Computed values

crystal  symmetry  case  measured  method  remark  result
Zn₂HgMgTe₄  P3m1  -2% biaxial strain in the (0001) plane  -  PBE0  -  mean atomic volume 30.8 Å³/atom
ZrKCs₂OH₅  I4mm  +0.5% uniaxial strain along [100]  -  r²SCAN  -  mean atomic volume 20.8 Å³/atom
MnAuSb  P4/nmm  -  -  GGA-PBEsol  not the ground state  heat of formation 0.30 eV atom⁻¹
GaAl3PBi3  Cm  -  -  GGA-PBEsol  without LO-TO splitting  highest-frequency Γ mode without LO–TO splitting 395 cm^-1
SnZnPdSc  F4̄3m  -  -  GGA-PBEsol  -  heat of formation -0.60 eV atom⁻¹
AuTa  P4/nmm  +2.4% uniaxial strain along [100], other dimensions held  -  HSE  without LO-TO splitting  highest-frequency Γ mode without LO–TO splitting 176 cm^-1
IrRuO₄  Cmmm  -  -  GGA-PBEsol  without LO-TO splitting  highest-frequency Γ mode without LO–TO splitting 717 cm^-1
Sr2SeTe  P4/nmm  -  -  LDA  -  theoretical E_gap 1.59 eV
AuRbH₂I₄  I222  on the lattice of RbAgH2I4  -  GGA-PBEsol  without LO-TO splitting  highest-frequency Γ mode without LO–TO splitting 793 cm^-1
rocksalt TaC  Fm3̄m  +4.5% uniaxial strain along [110], other dimensions held  unstrained TaC (Fm-3m): plasma energy 7.9 eV (fit to optical phase data)  r2SCAN+SOC  -  average DOS within approximately ±0.2 eV of the Fermi level 0.317 states/eV per atom; mean Fermi velocity ⟨vF⟩ 9.454 10⁵ m/s; ħω_p (directional average) 8.129 eV; direction-averaged ρλ 7.237 10⁻¹⁶ Ω m²; strain-induced change in total energy 38.47 meV atom⁻¹; uniaxial normal stress (compression negative) 23.84 GPa
Rb₃Cs₃Cl₂Br₄  C2  -  -  GGA-PBEsol  -  static dielectric constant κ 5.8
Zr₂CSn  R3̄m  -  -  MACE-MPA-0 (machine-learned potential)  -  mean atomic volume 18.0 Å³/atom
Ca₂MgF₆  P3̄1m  -1.5% uniaxial strain along [0001]  -  N12-SX  -  theoretical E_gap 9.22 eV
Ca2Mg3Pd2  C2/m  +2% biaxial strain in the (001) plane  -  HSE  -  mean atomic volume 23.7 Å³/atom
Sc2NbVO7  Cm  -  -  SOGGA  -  mean atomic volume 13.2 Å³/atom
Al₂AuCuO₄  P6̄m2  1 + 1 superlattice  -  HSE  -  theoretical E_gap 2.11 eV
SnZnCdSe₄  I4̄  +2% biaxial strain in the (001) plane  -  r2SCAN+D3(BJ)  -  theoretical Eg^dir 1.328 eV
ZnHg₂Cd₂S₅  Imm2  -  -  Stillinger-Weber (force field)  without LO-TO splitting  highest-frequency Γ mode without LO–TO splitting 437 cm^-1
zincblende BP  -  -  refractive index 3  HSE06+BSE  -  589 nm refractive index with excitonic contributions included 3.225
SnInV₄C₂  P6̄m2  -  -  HSE  -  average DOS within approximately ±0.2 eV of the Fermi level 0.486 states/eV per atom
AsAt₃  R3̄  -  -  r2SCAN+rVV10  -  mean atomic volume 39.7 Å³/atom
SrO₂  I4/mmm  -  -  r²SCAN  -  maximum zone-centre vibrational frequency of the computational cell 928.9 cm^-1
InTlLa₃  Imm2  -  -  mBEEF  -  average DOS within approximately ±0.4 eV of the Fermi level 0.899 states/eV per atom
Ca₄Cu₄As₂BiSb  Imm2  -  -  r²SCAN  doubtful: the cell and its end members may not have kept one structure  E_mix (ref. Ca₂Cu₂AsSb and Ca₂Cu₂AsBi, both P6̄m2) -0.462 meV atom⁻¹